| compound | symmetry | system | functional | remark | result | experimental value |
|---|---|---|---|---|---|---|
| W2MoSe3STe2 | No. 1 | 46% unlike-species pairs, P1 ordering | LDA | doubtful: it includes the strain energy of another functional's geometry | energy difference ΔE with respect to the Cm arrangement having 42% dissimilar-atom pairs 5.853 meV/atom | - |
| La2Cu2AlGa5 | Amm2 | +1.2% uniaxial strain along [001] | HISS+SOC | - | DOS near E_F (about ±0.2 eV) 0.272 states/eV per atom | - |
| Li2TeCl6 | No. 162 | +1.5% axial strain in the [1-100] direction | rev-vdW-DF2 | - | total energy per atom referenced to zero strain 0.603 meV/atom; σ (uniaxial, tension positive) 0.545 GPa | - |
| HfMn2Zn3 | No. 123 | - | r2SCAN | not the ground state | volume 15.4 Å³/atom | - |
| Sc2Ni6B | No. 225 | - | PET-OMat-S (machine-learned potential) | - | Hill shear modulus 41.32 GPa; Hill-averaged Young's modulus 114.2 GPa; C11 235.5 GPa; C12 124.6 GPa; C44 33.89 GPa; ν_H 0.382 | - |
| Mo2RhNi | No. 59 | (001) biaxial strain, ε_∥ = +2.25%, ε_⊥ = 0 | MACE-MPA-0 (machine-learned potential) | - | total energy per atom referenced to zero strain 24.64 meV/atom; mean in-plane stress (negative in compression) 11.69 GPa | - |
| IrCo3 | Pm-3m | - | r2SCAN | doubtful | DOS near E_F (about ±0.2 eV) 0.825 states/eV per atom; spin polarisation of the electronic states near the Fermi level -48.06 % | - |
| Ti5SSe9 | No. 156 | - | HLE17 | - | DOS near E_F (about ±0.4 eV) 0.380 states/eV per atom | - |
| molybdenum dioxide | No. 205 | under +1.2% shear between [001] and [110] | HSE06 | - | calculated E_g 0.00 eV | - |
| LiO2Br | No. 138 | (001) biaxial strain, ε_∥ = +2.4%, ε_⊥ = 0 | r²SCAN+D3(BJ) | - | total energy per atom referenced to zero strain 3.058 meV/atom; mean in-plane stress (negative in compression) 1.843 GPa | - |
| Ta3PdIr2 | P4/mmm | - | MACE-MPA-0 (machine-learned potential) | - | volume 16.3 Å³/atom | - |
| Ti15Ru | No. 221 | - | PBEsol | - | ΔH_f -0.04 eV/atom | - |
| Ga5Al3Te3Se5 | No. 156 | under 0.5 GPa | evGW0@r²SCAN | - | calculated E_g 1.42 eV | - |
| Mn2AlAu | No. 123 | - | PET-OMat-S (machine-learned potential) | - | volume 14.6 Å³/atom | - |
| GeSi13 | No. 8 | +1.6% axial strain in the [010] direction | optB88-vdW | - | calculated minimum vertical band gap 0.839 eV | - |
| LiYRhSb | No. 216 | - | HSE06 | - | min. optical phonon freq. at Γ (imag. as negative) 133.8 cm⁻¹ | - |
| B2 NiMn | - | - | PBEsol | - | calculated E_g 0.00 eV | NiMn (L1_0, P4/mmm): band gap = 0 eV (a metal, no gap) |
| CsCrSO6 | No. 149 | 120° spiral spin structure | HSE06 | - | calculated E_g 2.23 eV | - |
| La2Sc4P2S | Cm | - | PBEsol | - | ΔH_f -1.12 eV/atom | - |
| Ba2ReNiO6 | No. 225 | - | CHGNet 0.3.0 (machine-learned potential) | - | polycrystalline longitudinal sound velocity 4.576 km s⁻¹; isotropic aggregate V_S 2.160 km s⁻¹; Debye temperature (elastic) 303.4 K | - |
| hafnium triselenide | No. 11 | +0.75% axial strain in the [010] direction | HSE06+D3 | - | unit-cell edge length a 5.362 angstrom; lattice parameter b 3.737 angstrom; c 9.584 angstrom; mass density 7.243 g/cm^3; mean nearest-neighbor separation 2.522 angstrom; minimum distance from Se to its nearest neighbors 2.342 angstrom | HfSe3 (P21/m): a = 5.379 Å (295 K, powder X-ray diffraction, on the paper's own axes) |
| CsRb3Pd2H8 | P-4 | at 4 GPa | HSEsol | - | calculated E_g 4.14 eV | - |
| BiVF6 | Fm-3m | - | PBEsol+DMFT | - | long-time d-shell moment in the paramagnet (maximum over sites) 1.965 μ_B; max. d-shell μ_inst 2.079 μ_B | - |
| ScFeCo | No. 74 | - | r2SCAN | - | volume 14.2 Å³/atom | - |